DFT results

Crystal	Symmetry	Method	Result	measured
Sr2CuO2Cl2	I4/mmm	DFT-r2SCAN	theoretical minimum direct energy gap 1.25 eV	-
AgBiP2Se6	R-3	BEEF-vdW	length of lattice vector a 6.823 angstrom; cell parameter along the c axis 43.332 angstrom	a = 6.652, c = 39.615 Å (293 K, diffraction)
Mn5Si3O12	Ia-3d	B3LYP	B0 137 GPa	bulk modulus = 151.6 GPa (garnet, single crystal, K0' = 6.4, high-pressure X-ray diffraction)
marcasite-type FeSe2	-	revPBE	length of lattice vector a 4.832 angstrom; unit cell dimension b 5.811 angstrom; cell parameter along the c axis 3.621 angstrom	a = 4.788, b = 5.778, c = 3.582 Å (198 K, diffraction, on the paper's own axes)